Simulation summary

With SCAN, we obtain for MgHfTiO<sub>5</sub> (space group Amm2) (remark: doubtful) a mean electron mass of 3.07 m_e. With DFT (PBEsol), we obtain for the (100) surface of PbGeSSe (space group Pmn21) (4.1 Å film) a mean distance to the nearest neighbour of 2.640 Å, a distance between the film's outermost nuclei of 2.241 Å and a shortest distance between two atoms of 2.600 Å. Calculations on the (100) face of LiLaVO<sub>4</sub> (space group P4/nmm) (d<sub>slab</sub> = 3.8 Å) with DFT (PBE) yield a net moment of 0.14 μB/atom. With revPBE, we obtain for rock-salt NaF (space group Fm-3m) a volume of 13.9 Å³/atom. In experiments on it, the volume is 12.49 Å³/atom (341 K, diffraction). With optB88-vdW, we obtain for the (11-20) face of CdSnSb<sub>2</sub> (space group P3m1) (d<sub>slab</sub> = 4.6 Å) a surface energy of 0.35 J/m2. Calculations on a Ga<sub>Si</sub> center (site 1 of 2) in ordered Ge<sub>0.25</sub>Si<sub>0.75</sub>O<sub>2</sub> (space group C2) (on 1 of 12 sublattice sites) with hybrid DFT (HSE06) yield a computed widest gap near the Fermi level of 5.872 eV, a computed gap between filled and empty levels of 0.370 eV, a net spin moment of the cell of 1 μB and a largest spin moment on one atom of 0.231 μB. Calculations on MgZn3Si4N8 (space group R-3m) with DFT (PBE) yield an energy of mixing from ZnSiN2 and MgSiN2 in the R-3m structure of -4.728 meV/atom and a hole mass (harmonic mean over directions) of 0.773 m_e. With DFT-LDA, we obtain for Bi substituting for Ti in a sheet of TiMoTe4 (16.7% Bi) a density of states within about 0.4 eV of the Fermi level of 0.666 states/eV per atom. Calculations on the (100) face of tetragonal rutile SnO<sub>2</sub> (d<sub>slab</sub> = 7.1 Å) with SevenNet-0 (machine-learned potential) yield a surface energy of 1.03 J/m2. Calculations on the (11-20) face of Mg<sub>2</sub>Sn<sub>2</sub>As<sub>3</sub> (space group R3m) (d<sub>slab</sub> = 6.1 Å) with DFT (PBEsol) (remark: doubtful: it includes the strain energy of another functional's geometry) yield a surface energy of 0.61 J/m2. With DFT (PBE), we obtain for a Ta<sub>W</sub> center in ZrWMo<sub>2</sub>Si<sub>4</sub> (space group Pmm2) (on 1 of 4 sublattice sites) a density of states within about 0.4 eV of the Fermi level of 0.515 states/eV per atom. Calculations on the (100) face of TiWO<sub>5</sub> (space group Pmn2<sub>1</sub>) (d<sub>slab</sub> = 3.8 Å) with DFT (PBE) yield a mean distance to the nearest neighbour of 1.779 Å, a distance between the film's outermost nuclei of 3.111 Å and a shortest distance between two atoms of 1.719 Å. Calculations on a Cl<sub>Te</sub> center in a sheet of HfSTe (on 1 of 12 sublattice sites) with DFT (PBE) (remark: doubtful) yield a work function of 4.77 eV. With DFT (PBEsol), we obtain for WMoGe<sub>2</sub>Si<sub>2</sub> (space group P4mm) a density of states within about 0.4 eV of the Fermi level of 0.190 states/eV per atom. Calculations on a W<sub>Mo</sub> center in TiMoSi<sub>4</sub> (space group F222) (on 1 of 6 sublattice sites) with DFT-LDA yield a density of states within about 0.4 eV of the Fermi level of 0.373 states/eV per atom. Calculations on P substituting for As (4-fold site) in YCuAs2 (space group P4/nmm) (1 in 16) with DFT (r2SCAN) yield a density of states within about 0.4 eV of the Fermi level of 0.219 states/eV per atom. With DFT (PBE), we obtain for Ga substituting for Ge in Zr5Ge3 (space group P63/mcm) (16.7% Ga) a lattice constant a of 8.092 Å, a lattice constant c of 5.638 Å, a mean distance from the doped site to its 11 nearest neighbours of 2.973 Å and a change in volume per atom of 0.443 %. With DFT (PBEsol), we obtain for a Va<sub>Pt</sub> (q = 0) center in face-centered cubic Pt (simulation box of 27 atoms) a density of states within about 0.4 eV of the Fermi level of 1.436 states/eV per atom. Calculations on Mo substituting for Ta in TaNbO5 (space group Pm) (1 in 4) with DFT (PBEsol) yield a lattice constant a of 3.822 Å, a lattice constant b of 3.847 Å, a lattice constant c of 6.778 Å, a mean distance from the doped site to its 6 nearest neighbours of 1.941 Å and a change in volume per atom of -0.787 %. With PBE+D3, we obtain for the (311) face of L12 LiAl<sub>3</sub> (d<sub>slab</sub> = 12.1 Å) (remark: doubtful: it includes the strain energy of another functional's geometry) a surface energy of 1.25 J/m2. Calculations on Nowotny–Juza LiZnP with BLYP yield a shear modulus (Hill average) of 44.45 GPa, a Young's modulus (Hill average) of 104.9 GPa, an elastic constant C11 of 111.5 GPa, an elastic constant C12 of 26.36 GPa, an elastic constant C44 of 45.76 GPa and a Poisson's ratio (Hill average) of 0.180. Calculations on the (100) face of D022 VNi<sub>3</sub> (space group I4/mmm) (d<sub>slab</sub> = 7.0 Å) with DFT (PBE) yield a density of states within about 0.2 eV of the Fermi level of 1.226 states/eV per atom. With DFT (r2SCAN), we obtain for YGaO<sub>3</sub> (space group R3c) a mean electron mass of 0.47 m_e. With DFT (PBE), we obtain for the (11-20) face of NiSnAs<sub>2</sub> (space group R3m) (d<sub>slab</sub> = 6.0 Å) a surface energy of 0.49 J/m2.